Calculated properties

Within PET-OMat-S (machine-learned potential), YZr2Ni3Al3 in Ima2 is found to have a B0 of 114 GPa.

rock-salt manganese monoxide was studied in MACE-MPA-0 (machine-learned potential) (remark: not the ground state), where its B0 equals 180 GPa. Experiment gives it a bulk modulus of 149.22 GPa (rock salt, 280 K, isothermal, pulse ultrasonics).

Within LDA, B2 PdAl in Pm-3m is found to have a B0 of 184 GPa.

In2Ga3N5 in R3m was studied in PET-OMat-S+D3(BJ) (machine-learned potential), where its B0 equals 148 GPa.

LiMn2O3 in C2/c was studied in MACE-MPA-0 (machine-learned potential) (remark: not the ground state), where its B0 equals 119 GPa.

PtSi in F-43m was studied in GGA-PBE, where its B0 equals 123 GPa.

CaRu2PAs in I4mm was studied in MACE-MPA-0 (machine-learned potential), where its B0 equals 95 GPa.

cubic zirconium monocarbide was studied in GGA-PBE, where its B0 equals 222 GPa. When ZrC (Fm-3m) is measured, the bulk modulus is 209 GPa (ultrasonic).

cubic niobium mononitride was studied in GGA-PBEsol, where its B0 equals 336 GPa. Measurements on it find a bulk modulus of 348 GPa.

Within GGA-PBE, MgFeF4 in Cmmm is found to have a B0 of 89 GPa.

Within PET-OMat-S (machine-learned potential), LiLa2ZnIn2 in P-6m2 is found to have a B0 of 40 GPa.

Within GGA-PBE, ScPb2SbO6 in P4/mmm is found to have a B0 of 141 GPa.

K2TaBiO6 in P4/mmm was studied in GGA-PBEsol, where its B0 equals 130 GPa.

Within GGA-PBEsol, Al4AsPN2 in P-42m is found to have a B0 of 119 GPa.

AgCuGeTe3 in Cm was studied in GGA-PBE, where its B0 equals 43 GPa.

PbSO4 in Pmn21 was studied in SevenNet-l3i5 (machine-learned potential), where its B0 equals 28 GPa. Measurements on PbSO4 (Pnma) find a bulk modulus of 59 GPa (synchrotron X-ray diffraction in a diamond anvil cell).